DFT results

- PbSb (P-6m2): DFT (PBE) mean atomic volume 29.8 Å3/atom
- schafarzikite-type NiSb$_{2}$O$_{4}$: DFT (PBE) (remark: not the ground state) lattice parameter a 8.446 Å, unit-cell parameter c 6.076 Å, theoretical density 5.612 g/cm³, mean nearest-neighbor separation 2.007 Å [measured: a = 8.35, c = 5.91 Å (Pb3O4 type)]
- fcc Ag: DFT (r2SCAN) mean atomic volume 17.4 Å3/atom [measured: volume 16.87 Å³/atom (diffraction)]
- ZrSiC2 (P63mc): DFT (PBEsol) formation energy 0.02 eV atom⁻¹
- Nb3AsP2 (Cm), +2.25% biaxial strain in the (001) plane: AM05 DOS within ~0.4 eV of E$_{F}$ 0.300 states/eV per atom
- NaLaZr$_{2}$O$_{6}$ (sodium lanthanum zirconium oxide) (Fm$\bar{3}$m): DFT (PBEsol) mean atomic volume 13.9 Å3/atom
- LuNbN$_{2}$Br$_{2}$, freestanding sheet, fixed ScNbN$_{2}$Br$_{2}$ cell: DFT (PBEsol) (remark: doubtful) VBM depth below vacuum 6.64 eV
- CdGa$_{5}$P$_{4}$ (cadmium gallium phosphide) (R3m): DFT-LDA DOS within ~0.2 eV of E$_{F}$ 0.252 states/eV per atom
- Cd$_{3}$ZnBr$_{8}$ (cadmium zinc bromide), freestanding sheet, fixed Cd$_{3}$ZnCl$_{8}$ cell: HSE06@PBE VBM depth below vacuum 7.43 eV
- HfTi$_{3}$N$_{4}$ (hafnium titanium nitride) (Pm$\bar{3}$m): DFT (PBEsol) DOS within ~0.2 eV of E$_{F}$ 0.406 states/eV per atom
- wurtzite SiGe (P63mc): Tersoff (force field) mean atomic volume 21.3 Å3/atom
- hexagonal BaCl$_{2}$, ε = -3% along [0001], all other strain components zero: CHGNet 0.3.0 (machine-learned potential) energy relative to the unstrained structure 2.969 meV/atom, uniaxial stress (tension positive) -1.040 GPa
- ZrGeN$_{2}$ (P4/mmm): DFT (PBEsol) bulk modulus B$_{0}$ 195 GPa
- ScIn$_{2}$AlO$_{6}$ (scandium indium aluminum oxide) (R3), R3 ordering, 100% unlike pairs: DFT (PBEsol) mean atomic volume 11.2 Å3/atom
- Zr-Al-Sn compound ZrAl$_{2}$Sn (Pmm2), ε = +2% along [100], all other strain components zero: DFT (PBE) DOS within ~0.2 eV of E$_{F}$ 0.438 states/eV per atom, energy relative to the unstrained structure 3.771 meV/atom, uniaxial stress (tension positive) 2.817 GPa
- SrSc2ZrO6 (R32): DFT (PBEsol) calculated minimum direct band gap 3.096 eV
- InAl$_{2}$P$_{2}$Sb (P3m1): DFT (PBEsol) theoretical density 3.933 g/cm³, mean nearest-neighbor separation 2.431 Å, lattice parameter a 4.127 Å, unit-cell parameter c 10.09 Å, average of the 4 shortest interatomic distances from the Sb site 2.645 Å
- anatase HfO$_{2}$ (I4$_{1}$/amd), shear strain of +1.2% between the [110] and [001] directions: DFT (PBEsol) static k value 12.8 [measured: unstrained HfO2 (phase not stated): static permittivity 25 (298 K)]
- PbSrHfSnO$_{6}$ (Pmmm), at p = 9 GPa: SCAN electron effective mass m* 0.52 m₀
- alpha-TeO$_{2}$: DFT (PBE) hole effective mass m$_{h}$* harmonically averaged over directions 1.917 m₀
- CaZn2S2Se (P3m1): DFT (PBEsol) (remark: doubtful: the cell is unstable against strain in DFT) elastic constant C$_{11}$ 75.64 GPa, elastic constant C$_{12}$ 46.52 GPa, elastic constant C$_{13}$ 37.39 GPa, elastic constant C$_{33}$ 112.5 GPa, elastic constant C$_{44}$ -31.55 GPa
- Ta$_{2}$WTiSi$_{4}$ (tantalum tungsten titanium silicide) (Pmm2): TPSS DOS within ~0.2 eV of E$_{F}$ 0.432 states/eV per atom
- TiWGe (titanium tungsten germanide) (P$\bar{6}$2m): DFT (PBEsol) bulk modulus B$_{0}$ 198 GPa
- Cd$_{5}$Se$_{4}$Te (I$\bar{4}$m2), fixed Hg$_{5}$Se$_{4}$Te cell: DFT (PBEsol) mean nearest-neighbor separation 2.681 Å, average of the 4 shortest interatomic distances from the Cd site 2.695 Å